Formula	Symmetry	Case	Theory	Remark	Result	experimental value
zirconium(IV) chloride	I4̄2m	at 4 GPa	HSE06+BSE	-	Eb^exc of the direct-exciton ground state 1.468 eV; spectral position of the lowest-energy bright exciton 4.096 eV; RI at 589 nm (incl. excitons) 2.048	-
iridium indium germanide Ir₂InGe	P4/mmm	-	DFT-r2SCAN	-	mass per unit volume 15.25 g/cm^3; average distance from each atom to its closest neighbor 2.671 angstrom; lattice parameter a 2.966 angstrom; lattice parameter c 7.078 angstrom; mean distance d_avg of the 8 nearest atoms from the Ge site 2.592 angstrom	-
half-Heusler TiNiGe	F4̄3m	-	DFT-PBEsol	-	directionally averaged hole effective mass (harmonic mean) 0.877 m_e; shear modulus (VRH average) 90.40 GPa; VRH-averaged elastic modulus E 228.2 GPa; elastic stiffness c11 263.9 GPa; elastic stiffness c12 108.2 GPa	-
GaBN₂	Pmc2₁	-	DFT-r2SCAN	-	mass per unit volume 5.359 g/cm^3; average distance from each atom to its closest neighbor 1.673 angstrom; average nearest-neighbor distance around Ga (CN = 4) 1.919 angstrom; average nearest-neighbor distance around B (CN = 4) 1.624 angstrom	-
Hg3Mg3S5Te	P3m1	-	DFT-HSE06	-	average volume per atom 25.7 Å^3/atom	-
lead tin selenide Pb₃SnSe₄	Cmmm	-	DFT-PBEsol	-	average volume per atom 27.9 Å^3/atom	-
cesium mercury phosphide Cs₄HgP₂	R3̄m	-	DFT (LDA)	-	average volume per atom 40.7 Å^3/atom	-
ordered Cs₀.₅Rb₀.₅LiZnS₂	C2	-	DFT-r2SCAN	-	average nearest-neighbor distance around Rb (CN = 24) 3.907 angstrom; average nearest-neighbor distance around Cs (CN = 24) 3.907 angstrom	-
B₃PAsSb	P3m1	-0.8% uniaxial strain along [0001]	DFT-r2SCAN	-	ΔE vs. the undeformed cell 0.989 meV/atom; applied uniaxial stress (σ > 0 for tension) -2.668 GPa	-
yttrium titanium niobium germanide YTiNb₂Ge₂	P4mm	-	BEEF-vdW	-	average volume per atom 19.4 Å^3/atom	-
roquesite (copper indium sulfide)	-	-	PET-MAD-S 1.6 (machine-learned potential)	-	average volume per atom 21.2 Å^3/atom	volume = 21.22 Å³/atom (diffraction)
K₂S₂O₅	P2₁/m	-	DFT-PBEsol	-	calculated band gap 3.33 eV	-
cubic Laves phase TiCr₂	-	+0.5% uniaxial strain along [111]	PET-OMat-S (machine-learned potential)	-	min. optical phonon freq. at Γ (imag. as negative) 229.8 1/cm	-
Ag₂SiSeTe₂	Cmc2₁	-	DFT-PBEsol	without LO-TO splitting	highest-frequency Γ mode without LO–TO splitting 368 1/cm	-
lanthanum iron germanide LaFe₂Ge₂	I4/mmm	-	DFT-HSE06	without LO-TO splitting	highest-frequency Γ mode without LO–TO splitting 337 1/cm	-
hexagonal tricobalt nitride	-	+1.5% uniaxial strain along [0001], other dimensions held	DFT-r2SCAN	-	electronic DOS in a window of about ±0.2 eV centered on the Fermi energy 0.953 states/eV per atom; spin polarization ratio near the Fermi energy -73.26 %; largest local spin magnetic moment μ_spin 1.332 μB; ΔE vs. the undeformed cell 2.129 meV/atom; applied uniaxial stress (σ > 0 for tension) 4.645 GPa	-
Ta-Cu-Al compound TaCuAl₄	P4/mmm	-	r²SCAN+SOC	-	electronic DOS in a window of about ±0.2 eV centered on the Fermi energy 0.467 states/eV per atom	-
ordered K₀.₅Rb₀.₅NaCdTe₂	C222	-	r²SCAN+D3(BJ)	-	E_f -0.95 eV/atom	-
barium cobalt gold nitride Ba₂CoAuN	P4/mmm	at 4.5 GPa	DFT-HSE06	without LO-TO splitting	highest-frequency Γ mode without LO–TO splitting 828 1/cm	-
calcium tin titanium oxide CaSnTi₂O₆	Amm2	-	PET-OMAD-S (machine-learned potential)	without LO-TO splitting	highest-frequency Γ mode without LO–TO splitting 812 1/cm	-
lutetium scandium tantalum oxide LuScTa₂O₈	P2	-	DFT (LDA)	-	average electron effective mass 1.49 m_e	-
wurtzite ZnTe	P63mc	at 1 GPa	DFT-r2SCAN	-	average volume per atom 28.0 Å^3/atom	ZnTe (P63mc) at ambient pressure: volume = 27.59 Å³/atom (diffraction)
cesium magnesium hydride Cs₂MgH₄	I4/mmm	+1.2% biaxial strain in the (100) plane	DFT-PBEsol	without LO-TO splitting	highest-frequency Γ mode without LO–TO splitting 1012 1/cm	-
sodium yttrium ruthenium hydride NaYRuH₆	F4̄3m	-	N12	-	average volume per atom 9.1 Å^3/atom	-